| Crystal | Symmetry | Case | Theory | Remark | Highest Γ-point phonon frequency [1/cm] | experiment |
|---|---|---|---|---|---|---|
| InGaTe2 | P3m1 | - | PET-OMat-S+D3(BJ) (machine-learned potential) | without LO-TO splitting | 240 | - |
| chalcopyrite-type zinc tin antimonide | - | uniaxially strained by -3% along [110], zero transverse strain | SOGGA | without LO-TO splitting | 221 | - |
| Rh2CuPb | Fm-3m | - | optB86b-vdW | without LO-TO splitting | 182 | - |
| V4W | I4/m | - | HSE06 | without LO-TO splitting | 262 | - |
| MgMoCl6 | R-3 | - | r2SCAN | without LO-TO splitting | 343 | - |
| HgSe | P3221 | -2.25% uniaxial strain along [1-100] | HSE06 | without LO-TO splitting | 237 | unstrained HgSe (F-43m): highest zone-centre phonon 133 cm⁻¹ (90 K, Raman scattering) |
| half-Heusler HfIrBi | - | - | r2SCAN | without LO-TO splitting | 157 | - |
| hcp silver | - | +1% (11-20) biaxial strain | r2SCAN | without LO-TO splitting | 152 | - |
| GaAl3As2Bi2 | P3m1 | - | PBEsol | without LO-TO splitting | 342 | - |
| HfZr2Pt3Ga3 | Amm2 | - | PBEsol | without LO-TO splitting | 222 | - |
| VPt3Zn2 | P4/mmm | - | HSEsol | without LO-TO splitting | 292 | - |
| PtRhB2 | I-4m2 | under an applied pressure of 4.5 GPa | r2SCAN | without LO-TO splitting | 841 | - |
| Ti3Co2Ir3 | P-62m | -1.2% uniaxial strain along [0001] | r2SCAN | without LO-TO splitting | 286 | - |
| ScInAl2N4 | R-3m | - | r2SCAN | without LO-TO splitting | 744 | - |
| Ag8SF6 | R-3 | +1% (10-10) biaxial strain | PBEsol | without LO-TO splitting | 368 | - |
| CrB-type tantalum monoboride | - | (001) in-plane biaxial strain of +1.6%, no out-of-plane cell relaxation | HSEsol | without LO-TO splitting | 618 | - |